DFT results

Within TM, B2 RhTi (space group Pm-3m) is found to have a volume of 14.7 Å³ per atom. In the lab, RhTi (P4/mmm) shows a volume of 14.95 Å³/atom (diffraction).

Nb2Sn3SSe9 (space group P3m1) (+1.5% (0001) biaxial strain) was studied in r²SCAN+rVV10, where its lattice constant a equals 3.746 Å, its lattice constant c equals 30.57 Å, its density equals 5.744 g/cm³, its mean distance to the nearest neighbour equals 2.665 Å, its shortest distance from Nb to its first shell of neighbours equals 2.652 Å and its longest distance from Nb to its first shell of neighbours equals 2.653 Å.

Within HSE06 hybrid DFT, ZrTaV2O6 (space group R3) is found to have a largest spin moment on one atom of 2.523 μB.

Within SOGGA11, Ca4AgAu2Bi (space group R-3m) is found to have a density of states within about 0.2 eV of the Fermi level of 0.425 states/eV per atom.